Simulation summary

Compound; Symmetry; Theory; Calculated energy gap [eV]; measured
BIBO (BiB₃O₆); C2; r2SCAN+rVV10; 4.3; band gap 4.55 eV (single crystal)
Rb₃I₂; R32; HSE06; 0.1; -
Na2RuOsO6; P21/c; r²SCAN; 0.0; -
Na3Al3Sb4; I-43d; HSE06; 1.0; -
Ge₄SbAsTe₄; R3̄m; HSE06; 0.0; -
AgNa₂PO₄; I4̄; r²SCAN; 2.5; -
ScCo₂CuO₆; R3; r2SCAN+rVV10; 0.4; -
silver indium ditelluride (AgInTe₂); I4̄2d; HSE06; 0.9; band gap 0.97 eV (chalcopyrite, 300 K)
Mn₄Li₅O₁₀; P1; r2SCAN+U; 0.7; -
LaPtSb; F-43m; r²SCAN; 0.3; -
Zr2N; P-3m1; r²SCAN; 0.0; -
molybdenum nickel boride (Mo₂NiB₂); P4/mbm; r²SCAN; 0.0; Mo2NiB2 (Immm): band gap 0 eV (metallic, no gap)
KCaPdSb; Pnma; r²SCAN; 0.1; -
sodium sulfhydrate (NaHS); Cc; r²SCAN; 3.7; -
BiSbTeSe2; R3m; r2SCAN+D4; 0.6; BiSbTeSe2 (tetradymite solid solution, R-3m): band gap 0.3 eV (77 K, scanning tunneling spectroscopy)
ScInTe3; Fddd; HSE06; 0.7; -